DFT-r2SCAN gives the sodium scandium neptunium selenide Na3Sc2NpSe6 (space group C2/m) a calculated band gap of 0.93 eV. DFT-HSE06 predicts that C14H12N2NiO4 (space group P2_1/c) has a calculated band gap of 3.23 eV. GW (G0W0@r2SCAN) predicts that the gallium aluminum antimonide GaAlSb2 (space group P-4m2) has a calculated band gap of 1.26 eV. DFT-HSE06 predicts that Ag2PdIrF8 (space group P-1) has a calculated band gap of 1.73 eV. DFT-HSE06 predicts that Gd6CrSi2S14 (space group P1) has a calculated band gap of 1.65 eV. DFT-HSE06 predicts that RbHgSbSe3 (space group P2_1/c) has a calculated band gap of 1.78 eV. In the lab, it shows a band gap of 1.7 eV (powder, diffuse reflectance). DFT-HSE06 predicts that Cs3Te2OF10 (space group I4/mmm) has a calculated band gap of 1.11 eV. DFT-HSE06 gives Ag3Ga(PO4)2 (space group C2/m) a calculated band gap of 3.17 eV.